First-principles data

Q: What does DD-r2SCANH give for α-GeTe [R3m]?
A: The theoretical minimum direct band gap is 0.963 eV.

Task: estimate the LDA result for tetragonal ZrTe [P4/nmm] ((001) biaxial strain, ε = -2.4%).
Answer: average in-plane normal stress (+ tensile, − compressive) -5.868 GPa

Task: estimate the MACE-MPA-0 (machine-learned potential) result for tetragonal GaCo₂LiO₄ [I-42m] (remark: not the ground state).
Answer: modulus of rigidity (Hill average) 45.33 GPa, isotropic Young's modulus in the Voigt–Reuss–Hill (VRH) scheme 119.2 GPa, elastic stiffness c11 129.8 GPa, elastic stiffness c12 86.37 GPa, elastic stiffness c13 96.13 GPa and elastic stiffness c33 158.1 GPa

Q: What does r²SCAN give for Al2NP [R3m]?
A: The minimum optical phonon frequency ω_min at the Γ point (imaginary modes negative) is 86.98 1/cm.

Task: estimate the TASK result for orthorhombic Hf₂N₂Te [Immm].
Answer: harmonic mean of the directional hole effective masses 0.689 mₑ

Task: estimate the GGA-PBEsol result for orthorhombic ordered In₀.₄Ga₀.₂Al₀.₄N [Imm2].
Answer: harmonic mean of the directional hole effective masses 0.369 mₑ, modulus of rigidity (Hill average) 82.13 GPa, isotropic Young's modulus in the Voigt–Reuss–Hill (VRH) scheme 212.2 GPa, ν_VRH 0.292 and Vickers hardness HV from an empirical formula 12.40 GPa

Task: estimate the GLLB-SC result for tetragonal SnAg₂MgTe₄ [I-4] (-2.4% uniaxial strain parallel to [100]).
Answer: theoretical band gap 1.0 eV

Task: estimate the HSE06 result for tetragonal Ga₄NP₂As [I-42m] (applied [110]–[001] shear of +5.4%).
Answer: minimum optical phonon frequency ω_min at the Γ point (imaginary modes negative) 106.8 1/cm

As measured, unstrained Zr3Al (Pm-3m) has a band gap of 0 eV (a metal, no gap).
Task: estimate the HSE06 result for hexagonal Zr₃Al [P-6m2] (in the MgZr₃ lattice).
Answer: theoretical band gap 0.0 eV

Q: What does r²SCAN give for tetragonal AuCuBa₂O₄ [P4/mmm] ((100) biaxial strain, ε = -3%)?
A: The net magnetization is 0.1 μB per atom.

In the lab, SnNi (P63/mmc) shows a volume of 18.18 Å³/atom (diffraction).
Task: estimate the HSE06 result for hexagonal SnNi [P6₃/mmc].
Answer: cell volume per atom 17 Å³/atom

Q: What does GGA-PBEsol give for NaInGeO4 [I-4]?
A: The B0 is 42 GPa.

Q: What does GGA-PBEsol give for monoclinic ordered Na₀.₅Cs₀.₅LaTe₂ [P2/m] (in the NaLa₂TlTe₄ lattice)?
A: The minimum optical phonon frequency ω_min at the Γ point (imaginary modes negative) is 31.49 1/cm.

Task: estimate the PET-OMat-S (machine-learned potential) result for orthorhombic Co₂WB₄ [Immm].
Answer: cell volume per atom 8 Å³/atom

Q: What does PBEsol+DMFT give for cubic Ni₄PtZr [F-43m]?
A: The maximum long-time d-shell magnetic moment in the paramagnetic phase is 0.163 μ_B, the largest equal-time local magnetic moment of any d shell is 1.027 μ_B and the mass enhancement m*/m is 1.568.

Q: What does r²SCAN give for tetragonal Al₂CuSbSe₂ [I-4m2]?
A: The harmonic mean of the directional hole effective masses is 0.312 mₑ.

Task: estimate the GGA-PBEsol result for orthorhombic PbFe [Cmmm].
Answer: net magnetization 1.1 μB per atom

Task: estimate the WC result for orthorhombic WTiN₂ [Pmmn].
Answer: density of states N(E) averaged over approximately EF ± 0.2 eV 0.191 states/eV per atom

Task: estimate the PET-OMAD-S+D3(BJ) (machine-learned potential) result for monoclinic BiSbSeTe₂ [P2/m] (+0.75% uniaxial strain parallel to [010]) (remark: without LO-TO splitting).
Answer: highest-frequency Γ mode without LO–TO splitting 163 1/cm

Task: estimate the HSE06 result for YZrAs [P4/nmm] (remark: without LO-TO splitting).
Answer: highest-frequency Γ mode without LO–TO splitting 278 1/cm

Q: What does r²SCAN give for Ta5Pt [C2/m]?
A: The formation energy is -0.3 eV atom⁻¹.

Q: What does vdW-DF-cx give for tetragonal CuIrMg₄ [I422] (at 2.5 GPa) (remark: without LO-TO splitting)?
A: The highest-frequency Γ mode without LO–TO splitting is 326 1/cm.

Q: What does GGA-PBEsol give for In2Te5 [I4/m] (-4.5% biaxial strain in the (001) plane, other dimensions held) (remark: doubtful)?
A: The average high-frequency dielectric constant is 22.01 and the isotropically averaged refractive index n(λ → ∞) is 4.691.

Q: What does GGA-PBEsol give for Ga3Al3P5As [P3m1]?
A: The electron effective mass is 0.31 mₑ.